{"compound": "NaAuSe", "space_group": "Cmcm", "method": "r²SCAN", "volume [Å³ per atom]": 25}
{"compound": "orthorhombic Mg3MoN3", "space_group": "Cmcm", "method": "r²SCAN", "lattice constant a [Å]": 8.396, "lattice constant b [Å]": 8.685, "lattice constant c [Å]": 4.415, "density [g/cm³]": 4.351, "mean distance to the nearest neighbour [Å]": 2.025, "shortest distance from Mg to its first shell of neighbours [Å]": 2.118}
{"compound": "cubic Na2WBr6", "space_group": "Fm-3m", "method": "HSE", "volume [Å³ per atom]": 30}
{"compound": "triclinic C18H4Cl4As4S4", "space_group": "P-1", "system": "[001] axis strained uniaxially by -1.5%", "method": "HSE06+D3(BJ)", "mean electron mass [electron masses]": 3.06}
{"compound": "trigonal CdHg2ZnS4", "space_group": "P3m1", "method": "optPBE-vdW", "lowest optical phonon at the zone centre (negative if imaginary) [cm⁻¹]": 18.85}
{"compound": "tetragonal Ge2TeSe", "space_group": "P4/mmm", "measured": "Ge2TeSe (alloy, R3m): bulk modulus = 43 GPa (synchrotron powder XRD in a diamond anvil cell)", "method": "rev-vdW-DF2", "bulk modulus [GPa]": 54}
{"compound": "monoclinic ScSbSe3", "space_group": "P21/m", "system": "+0.8% isotropic strain within the (001) plane", "method": "rVV10", "calculated smallest direct gap [eV]": 0.925}
{"compound": "Zr3Ni4Zn2", "space_group": "C2/m", "method": "HSE", "density of states within about 0.2 eV of the Fermi level [states/eV per atom]": 0.401}
{"compound": "orthorhombic Nb3C4", "space_group": "Immm", "method": "RPA@r2SCAN", "energy of formation [eV per atom]": 0.2}
{"compound": "trigonal In7GaTe3Se5", "space_group": "P3m1", "method": "r2SCAN+D3(BJ)", "energy of formation [eV per atom]": -0.5}
{"compound": "NbW4CrN6", "space_group": "P-6m2", "system": "spins ferromagnetic", "method": "HSE", "remark": "doubtful", "energy of formation [eV per atom]": -0.3}
{"compound": "LaV2Si2C", "space_group": "P4/mmm", "method": "MACE-MPA-0 (machine-learned potential)", "remark": "without LO-TO splitting", "top optical phonon [cm⁻¹]": 520}
{"compound": "SrO2", "space_group": "C2/c", "method": "r²SCAN", "remark": "doubtful: the differences between the cells may be largely numerical noise or rounding", "mean electron mass [electron masses]": 1.04}
{"compound": "tetragonal Li3BiO4", "space_group": "I4/mmm", "method": "r²SCAN", "energy of formation [eV per atom]": -1.7}
{"compound": "tetragonal Ba4Zn6TlInSn8", "space_group": "I-42m", "method": "PET-OMat-S (machine-learned potential)", "shear modulus (Hill average) [GPa]": 15.59, "Young's modulus (Hill average) [GPa]": 41.33, "elastic constant C11 [GPa]": 61.57, "elastic constant C12 [GPa]": 27.12, "elastic constant C13 [GPa]": 29.52, "elastic constant C33 [GPa]": 60.37}
{"compound": "InBi", "space_group": "P-6m2", "method": "MACE-MPA-0 (machine-learned potential)", "energy of formation [eV per atom]": 0.1}
{"compound": "trigonal MgCu5S3Te3", "space_group": "P3m1", "method": "r²SCAN", "density of states within about 0.4 eV of the Fermi level [states/eV per atom]": 0.682}
{"compound": "tetragonal Ba2Sr2Zn", "space_group": "I4/mmm", "system": "[100] axis strained uniaxially by +0.75%", "method": "AM05", "density of states within about 0.2 eV of the Fermi level [states/eV per atom]": 0.962, "energy relative to the unstrained cell [meV/atom]": 0.044, "uniaxial stress, positive in tension [GPa]": 0.167}
{"compound": "tetragonal Sn3CGe2", "space_group": "P-4m2", "system": "[001] axis strained uniaxially by +0.75%", "method": "HSE", "density of states within about 0.4 eV of the Fermi level [states/eV per atom]": 0.078}
{"compound": "CaOF", "space_group": "C2/m", "system": "+2.4% biaxial strain in the (001) plane", "method": "PBEsol+D3(BJ)-ATM", "remark": "doubtful", "hole mass (harmonic mean over directions) [m_e]": 7.782}
{"compound": "trigonal HfTaWN3", "space_group": "P3m1", "method": "PET-OMAD-S (machine-learned potential)", "shear modulus (Hill average) [GPa]": 106.3, "Young's modulus (Hill average) [GPa]": 288.3, "elastic constant C11 [GPa]": 466.8, "elastic constant C12 [GPa]": 226.7, "elastic constant C13 [GPa]": 304.7, "elastic constant C33 [GPa]": 399.5}
{"compound": "CaRhCl6", "space_group": "R-3", "system": "+3.38% shear strain between [0001] and [11-20]", "method": "r²SCAN", "density of states within about 0.2 eV of the Fermi level [states/eV per atom]": 0.803, "energy relative to the unstrained cell [meV/atom]": 1.693, "shear stress [GPa]": 0.676}
{"compound": "trigonal CaBPO5", "space_group": "P3221", "method": "LDA", "hole mass (harmonic mean over directions) [m_e]": 1.332}
{"compound": "A15 Ta", "method": "AM05", "density of states within about 0.2 eV of the Fermi level [states/eV per atom]": 1.016}